MACE-MPA-0 (machine-learned potential) run on Ba2Er2O5 (space group No. 12) finished: energy of formation = -3.22 eV/atom
r²SCAN+SOC run on ReRh2 (space group Immm) finished: energy of formation = -0.12 eV/atom
DFT (r2SCAN) run on Cu5Al (space group No. 65) finished: energy of formation = -0.13 eV/atom
r²SCAN-L run on MgScZr (space group No. 129) finished: energy of formation = -0.04 eV/atom
DFT (r2SCAN) run on MgAuCuSn (space group No. 216) finished: energy of formation = -0.11 eV/atom
DFT (PBEsol) run on Ca3SeC3 (space group P-6m2) finished: energy of formation = -0.59 eV/atom
MACE-MPA-0 (machine-learned potential) run on Cd2Hg2ZnSTe4 (space group Cm) finished: energy of formation = -0.37 eV/atom
PET-OMAD-S (machine-learned potential) run on Ca2MgCd3Sb4 (space group Cm) finished: energy of formation = -0.53 eV/atom
r²SCAN+SOC run on HfZrAg (space group No. 107) finished: energy of formation = -0.11 eV/atom
DFT (PBEsol) run on TaIr (space group No. 63) finished: energy of formation = -0.56 eV/atom
DFT (r2SCAN) run on La3YS8 (space group No. 1) finished: energy of formation = -2.10 eV/atom
DFT (PBEsol) run on Heusler TiNi2In finished: energy of formation = -0.38 eV/atom; vs measured: formation enthalpy = -114 kJ/mol (298 K, direct reaction calorimetry)
hybrid DFT (HSE06) run on Ga3Al3P4As2 (space group No. 156) (remark: doubtful: it includes the strain energy of another functional's geometry) finished: energy of formation = -0.58 eV/atom
DFT (PBEsol) run on CsNaPdH2 (space group No. 160) finished: energy of formation = -0.15 eV/atom
PET-MAD-S 1.6+D3(BJ) (machine-learned potential) run on NaLiCdSnTe4 (space group No. 82) finished: energy of formation = -0.66 eV/atom
hybrid DFT (HSE06) run on Sr3SiO (space group No. 74) finished: energy of formation = -1.36 eV/atom
DFT (r2SCAN) run on Ba2FeSbO6 (space group No. 225) (remark: not the ground state) finished: energy of formation = -2.35 eV/atom
hybrid DFT (HSE06) run on V2Mo3 (space group No. 166) finished: energy of formation = -0.15 eV/atom
r²SCAN+SOC run on In2Ga4P3Sb3 (space group No. 156) finished: energy of formation = -0.30 eV/atom
DFT (r2SCAN) run on SrCu2Al (space group No. 194) finished: energy of formation = -0.26 eV/atom
DFT-LDA run on CaPb2TeO6 (space group No. 12) (remark: doubtful: it includes the strain energy of another functional's geometry) finished: energy of formation = -1.81 eV/atom
hybrid DFT (HSE06) run on TiW2 (space group No. 164) (remark: doubtful: it includes the strain energy of another functional's geometry) finished: energy of formation = -0.04 eV/atom
DFT (PBEsol) run on Ba2TaSnO6 (space group Fm-3m) finished: energy of formation = -2.62 eV/atom
HSE06+D3(BJ) run on Zr3Se2Te4 (space group No. 164) finished: energy of formation = -1.21 eV/atom
DFT (r2SCAN) run on Zn2SeTe (space group No. 122) finished: energy of formation = -0.69 eV/atom
DFT (PBEsol) run on SrCl2 (space group Pnma) finished: energy of formation = -2.56 eV/atom; vs measured: SrCl2 (Fm-3m): formation enthalpy = -828.4 kJ/mol (298 K)
SCAN run on KIBr2 (space group No. 194) finished: energy of formation = -1.19 eV/atom
hybrid DFT (HSE06) run on VMoO2 (space group R-3m) finished: energy of formation = -1.43 eV/atom
DFT (r2SCAN) run on PdCu2Al (space group P4/mmm) finished: energy of formation = -0.41 eV/atom
DFT-LDA run on HfV3C2N2 (space group No. 156) (remark: doubtful: it includes the strain energy of another functional's geometry) finished: energy of formation = -0.82 eV/atom
SevenNet-l3i5 (machine-learned potential) run on CuAgHgI4 (space group No. 82) finished: energy of formation = -0.37 eV/atom
DFT (r2SCAN) run on Sc2ZrGa (space group No. 123) finished: energy of formation = -0.36 eV/atom